Simulation summary

Calculations on cubic perovskite BaZrO₃ (-1% biaxial strain in the (110) plane) with GW (G0W0 from LDA) yield a calculated electronic band gap of 4.81 eV. When unstrained BaZrO3 (perovskite, Pm-3m) is measured, the band gap is 5.0 eV (powder, optical spectroscopy).

With MACE-MPA-0 (machine-learned potential), we obtain for CoTe (space group P63/mmc) (+0.75% biaxial strain in the (0001) plane) (remark: without LO-TO splitting) a highest phonon wavenumber at q = 0 (without LO–TO splitting) of 224 cm-1.

Calculations on SiO₂ (space group Pna2₁, no. 33) (-3% uniaxial strain along [001]) with MACE-MPA-0 (machine-learned potential) yield a cell volume per atom of 15.2 Å^3/atom. Measurements on unstrained SiO2 (P3221) find a volume of 12.57 Å³/atom (diffraction).

Calculations on Mg₂HfZrO₆ (space group P4/mmm, no. 123) with PBE yield a calculated lowest direct band-gap energy E_dir of 1.049 eV.

With PBE+D3(BJ), we obtain for a sheet of LiGaCl4 an electron affinity χ of 4.57 eV.

Calculations on RhPtO₄ (space group Pmmm, no. 47) (-2.4% biaxial strain in the (001) plane) with PBE yield a longest Rh bond length in the first coordination shell of 2.003 Å and an out-of-plane strain ε_⊥ for the (001) orientation of 1.442 %.

With GLLB-SC, we obtain for HfZr3O8 (space group P-4m2) (+1.6% uniaxial strain along [110]) (remark: doubtful) a directionally averaged hole effective mass (harmonic mean) of 1.757 m0.

Calculations on NaLaSn₂O₆ (space group P4/mmm, no. 123) with PBEsol (remark: doubtful) yield a directionally averaged hole effective mass (harmonic mean) of 1.971 m0.